Calculated properties

crystal & space group & case & method & remark & result & lab value \\
\hline
ordered MoSe$_{1.5}$Te$_{0.5}$ & - & nanosheet & HSE06 & - & theoretical E$_g$ 1.83 eV & - \\
ordered CdI$_{1.5}$Cl$_{0.5}$ & R$\bar{3}$m & (0001) biaxial strain, ε = +1.6% & vdW-DF-cx & - & V/N 34.2 Å³/atom & - \\
magnesium scandium sulfide thiospinel & - & (001) biaxial strain, ε = -1.5% & PET-OMat-S (machine-learned potential) & - & strain energy per atom 2.319 meV per atom; mean in-plane stress σ$_∥$ (positive = tensile) -1.121 GPa & - \\
NbVW$_2$S$_4$Se$_4$ & P$\bar{6}$m2 & - & LDA & doubtful & formation enthalpy -0.88 eV per atom & - \\
TaW$_2$MoSe$_8$ & P3m1 & (0001) biaxial strain, ε = -3.6% & PBE+D3(BJ) & - & unit-cell edge length a 3.198 Å; unit cell dimension c 25.79 Å; mass density 9.281 g/cm^3; average nearest-neighbor distance 2.529 Å; d$_{min}$(Se–first shell) 2.513 Å; maximum distance from Se to its first-shell neighbors 2.558 Å & - \\
TaCd$_3$ & Pm$\bar{3}$m & - & PBE & - & mass density 10.91 g/cm^3; average nearest-neighbor distance 3.032 Å; unit-cell edge length a 4.289 Å; average Cd-site bond length (12 nearest neighbors) 3.032 Å & - \\
ordered Cd$_{0.75}$Mg$_{0.25}$S$_{0.75}$Se$_{0.25}$ & P3m1 & - & PBE & - & electron effective mass m* 0.14 m_0 & - \\
La$_4$Rh$_3$ & I$\bar{4}$3d & ε$_{biax}$ = +1.5% in the (110) plane, all other strains zero & r2SCAN & - & density of electronic states g(E) within roughly 0.4 eV on either side of the Fermi level 0.555 states/eV per atom; strain energy per atom 4.312 meV per atom; mean in-plane stress σ$_∥$ (positive = tensile) 1.877 GPa & - \\
Ti & Im-3m & - & LDA & - & V/N 15.8 Å³/atom & volume = 17.68 Å³/atom (298 K, diffraction) \\
GaAl2B3P6 & P3m1 & - & MACE-MPA-0 (machine-learned potential) & - & compression modulus 87 GPa & - \\
Mg$_2$HgS$_2$Se & P3m1 & - & HSE03 & - & theoretical smallest direct gap 1.421 eV & - \\
rock-salt CsCl & Fm-3m & - & PBE & - & G$_{VRH}$ 6.16 GPa; Hill Young's modulus E$_H$ 15.85 GPa; elastic modulus C$_{11}$ 27.41 GPa; elastic modulus C$_{12}$ 4.93 GPa; elastic modulus C$_{44}$ 4.02 GPa & CsCl (Pm-3m): shear modulus = 10.1 GPa (298 K, Hill average of single-crystal elastic constants, ultrasonic); CsCl (cubic, Pm-3m): Young's modulus = 25 GPa (293 K, polycrystal average from single-crystal data) \\
zirconium(IV) sulfide & P$\bar{3}$m1 & - & HSE03 & - & theoretical E$_g$ 1.24 eV & band gap = 1.68 eV (C6, indirect) \\
Al$_2$NP & R3m & (0001) biaxial strain, ε = -1.5% & revPBE & - & V/N 15.2 Å³/atom & - \\
MgZn4O5 & R3m & at 20 GPa & r2SCAN & - & theoretical E$_g$ 1.62 eV & Zn0.8Mg0.2O (alloy, wurtzite, P63mc): optical gap = 3.75 eV (film, 300 K, nominal composition, Mg fraction 0.1725 by EDX, Tauc plot of absorption) \\
scandium orthotantalate & Pc & (010) biaxial strain, ε = -1% & r2SCAN & - & maximum distance from Sc to its first-shell neighbors 2.239 Å; out-of-plane strain normal to (010) 0.716 % & - \\
potassium wolframate & C2/m & P = 6 GPa & PBEsol & - & V/N 15.6 Å³/atom & K2WO4 (C2/m) at ambient pressure: volume = 18.36 Å³/atom (diffraction) \\
hexagonal-diamond Ge & P63/mmc & +1.2% biaxial strain in the (0001) plane & PBEsol & - & V/N 23.4 Å³/atom & unstrained Ge (Fd-3m): volume = 22.64 Å³/atom (298 K, diffraction) \\
In$_6$AlP$_2$As$_5$ & Cm & - & r2SCAN & - & theoretical E$_g$ 0.62 eV & - \\
LuTlTe$_2$ & I4/mcm & - & vdW-DF-C09 & - & electron effective mass m* 0.26 m_0 & - \\
In3GaN4 & Amm2 & - & PBEsol & - & V/N 14.4 Å³/atom & - \\
BiNb2Ge2Sb & P4mm & - & PBEsol & - & formation enthalpy -0.30 eV per atom & - \\
ordered GeS$_{0.5}$Se$_{0.25}$Te$_{0.25}$ & Cm & - & r2SCAN & doubtful: it includes the strain energy of another functional's geometry & formation enthalpy -0.16 eV per atom & - \\
LiAlNb$_2$O$_6$ & Pmm2 & P = 8 GPa & rSCAN & - & density of electronic states g(E) within roughly 0.2 eV on either side of the Fermi level 0.321 states/eV per atom & - \\